First-principles data

manganese metasilicate clinopyroxene by r2SCAN meta-GGA → ΔHf -2.6 eV per atom; vs lab value: MnSiO3 (amorphous): formation enthalpy = -307.2 kcal/mol (298 K, glassy)
gadolinium scandate (GdScO₃) in Pnma by rev-vdW-DF2 → atomic volume 13 Å^3/atom; vs lab value: volume = 12.47 Å³/atom (diffraction)